Computed values

Compound	Space group	Case	Method	Remark	Result	experiment
O6Os2Rb	Fd-3m, No. 227	-	DFT-r2SCAN	-	ΔH_f -1.35 eV per atom	-
orthorhombic palladium disulfide	-	at the r2SCAN geometry	DD-RSH-CAM with spin-orbit coupling	-	computed band-gap energy 1.37 eV	band gap 0.7 eV
NiTa2O6	P42/mnm	-	DFT-PBEsol	in its own antiferromagnetic order	magnetic moment per atom 0.00 μB per atom	-
rhombohedral perovskite caesium germanium bromide	-	structure relaxed with r2SCAN+rVV10	TASK	-	computed band-gap energy 1.78 eV	-
B2 YMg	Pm-3m	-	B3LYP	-	lattice parameter a 3.825 Å	a = 3.797 Å (diffraction)
BaB6 (barium boride)	Pm-3m, No. 221	-	DFT-PBEsol	-	shear modulus (isotropic average) 135 GPa; aggregate Young's modulus 311 GPa; ν (polycrystalline) 0.157; single-crystal elastic constant C11 400 GPa; single-crystal elastic constant C12 27.1 GPa; single-crystal elastic constant C13 27.1 GPa	Young's modulus 385.4 GPa (293 K)
CsSCN	Pnma	-	optB86b-vdW	-	longitudinal sound speed 2.71 km s⁻¹; speed of sound (shear) 1.34 km s⁻¹; Debye temperature 146 K	Debye temperature 132 K (from elastic constants, from room-temperature ultrasonic elastic constants)
cubic yttrium(III) oxide	Ia-3, No. 206	-	r2SCAN+D4	-	shear modulus (isotropic average) 66.4 GPa; aggregate Young's modulus 174 GPa; ν (polycrystalline) 0.308; single-crystal elastic constant C11 224 GPa; single-crystal elastic constant C12 114 GPa; single-crystal elastic constant C13 114 GPa	shear modulus 66.3 GPa (single crystal, 295 K, Brillouin spectroscopy), Young's modulus 173 GPa (polycrystal, 293 K), Poisson's ratio 0.3 (polycrystal, 99.99% dense, ultrasonic pulse-echo), C11 223.6 GPa (single crystal, 295 K, Brillouin spectroscopy), C12 112 GPa (cubic)
delafossite copper(I) gallium oxide	-	-	PBE+D3	the highest polar mode's	TO(Γ) frequency 607 1/cm	-
L12 scandium trialuminide	Pm-3m, No. 221	-	PBE0	-	shear modulus (isotropic average) 80.7 GPa; aggregate Young's modulus 188 GPa; ν (polycrystalline) 0.168; single-crystal elastic constant C11 203 GPa; single-crystal elastic constant C12 40.1 GPa; single-crystal elastic constant C13 40.1 GPa	shear modulus 68 GPa (L1_2, 298 K), Young's modulus 166 GPa (L1_2, 298 K), Poisson's ratio 0.22 (L1_2, 298 K)
hcp ruthenium metal	P6_3/mmc, No. 194	-	DFT-PBE	-	volume 13.8 Å³ per atom	volume 13.55 Å³/atom (diffraction)
CaWO4 (calcium tungsten oxide)	I4_1/a, No. 88	-	B3LYP	the highest polar mode's	TO(Γ) frequency 789 1/cm	-
BaV6O11	P63/mmc	-	PBE+D3	-	ΔH_f -2.45 eV per atom	-
tetragonal barium tungsten oxide	-	-	RPBE	the highest polar mode's	TO(Γ) frequency 773 1/cm	-
Mo2S3 (dimolybdenum trisulfide)	P2_1/m, No. 11	-	optB86b-vdW	-	magnetic moment per atom 0.00 μB per atom	-
Ni2In-type GaMnPt	-	-	rVV10	-	lattice parameter a 4.379 Å; c-axis lattice parameter 5.565 Å	a = 4.331, c = 5.574 Å (300 K, neutron powder diffraction)